DFT results

Task: estimate the PBEsol0 result for EuLiTeH (space group P4/nmm, No. 129).
Answer: max. atomic spin moment ms 6.805 μB

Q: What does PBEsol+SOC give for U2SOTe2 (space group P2_1/m, No. 11) (2:2 superlattice)?
A: The max. atomic spin moment ms is 1.730 μB and the maximum magnitude of the site-projected orbital moment is 2.359 μB.

Task: estimate the rev-vdW-DF2 result for MnPtSe2S2 (space group Cm, No. 8) (1:1 superlattice).
Answer: max. atomic spin moment ms 2.770 μB

Q: What does HSE06 give for Fe4MnCoPt4Ni2 (space group P4mm, No. 99) (2:2 superlattice)?
A: The max. atomic spin moment ms is 4.054 μB.

Q: What does HSE06+D3(BJ) give for VSe2 (space group R3m, No. 160)?
A: The max. atomic spin moment ms is 1.324 μB.

Task: estimate the v2-sregTM result for CoF2 (space group P42/mnm).
Answer: max. atomic spin moment ms 2.753 μB
Experimentally, CoF2 (P42/mnm) has an ordered moment of 2.57 μB (rutile, powder, for Co, neutron diffraction).

Q: What does PBEsol+SOC give for HoCsSe2 (space group R-3m, No. 166)?
A: The max. atomic spin moment ms is 3.613 μB and the maximum magnitude of the site-projected orbital moment is 3.366 μB.

Q: What does M06-SX give for PrSCl (space group P4/nmm, No. 129)?
A: The max. atomic spin moment ms is 1.908 μB.